DFT results

| formula | symmetry | case | measured | functional | remark | result |
|---|---|---|---|---|---|---|
| RuAsP | Pmn2_1 | - | - | PET-OMat-S (machine-learned potential) | - | G_VRH 103.8 GPa; E_VRH 256.6 GPa; Poisson's ratio (Hill) 0.236; longitudinal wave velocity of the polycrystalline aggregate 6.461 km/s; transverse sound velocity vt of the polycrystalline aggregate 3.797 km/s; θD from elastic constants 498.2 K |
| karrooite (magnesium dititanate) | Cmcm | +1% biaxial strain in the (001) plane | - | PET-MAD-S 1.6+D3(BJ) (machine-learned potential) | - | strain energy per atom 2.504 meV/atom; average in-plane stress (tensile positive) 3.508 GPa |
| chromium(II,III) fluoride | C2/c | - | a = 7.753, b = 7.523, c = 7.448 Å (2 K, neutron powder diffraction, on the paper's own axes) | GGA-PBE | - | unit-cell parameter a 8.058 Å; b-axis lattice constant 7.517 Å; c-axis lattice parameter 7.209 Å; mass density 3.537 g/cm3; mean NN distance 1.940 Å; angle β between the conventional lattice vectors a and c 121.2 degrees |
| Hf2CAs | R-3m | - | - | GGA-PBEsol | - | atomic volume 16 Å³ per atom |
| Zn2Hg2Se3Te | Pm | +2.4% uniaxial strain along [100], other dimensions held | - | GGA-PBEsol | - | calculated energy gap 0.0 eV |
| MnFePd3Ni3 | Amm2 | - | - | MACE-MPA-0 (machine-learned potential) | without LO-TO splitting | ω_max(Γ) 235 cm^-1 |
| rhodium aluminide | R-3m | - | - | r²SCAN | - | electronic density of states near the Fermi level (within about 0.2 eV) 0.655 states/eV per atom; average band velocity magnitude at EF 5.658 10⁵ m/s; G_VRH 75.54 GPa; E_VRH 200.0 GPa; energy per atom referenced to the P3m1 structure -332.9 meV/atom; Poisson's ratio (Hill) 0.324 |
| Cu2BrI | Pmc2_1 | on the lattice of Cu2ClI | - | GGA-PBEsol | - | calculated minimum direct band gap 0.779 eV |
| Li4AsF | R-3m | - | - | GGA-PBE | - | E_f -1.3 eV per atom |
| alpha-CdSO4 | Pmn21 | - | volume = 12.12 Å³/atom (diffraction) | SevenNet-l3i5 (machine-learned potential) | - | atomic volume 13 Å³ per atom |
| zinc-blende AlP | F-43m | +2% biaxial strain in the (001) plane, other dimensions held | unstrained AlP (F-43m): band gap = 2.4 eV (300 K) | GGA-PBE | - | calculated energy gap 1.5 eV |
| GeBi2In2Se7 | P-3m1 | - | - | rev-vdW-DF2 | - | E_f -0.4 eV per atom |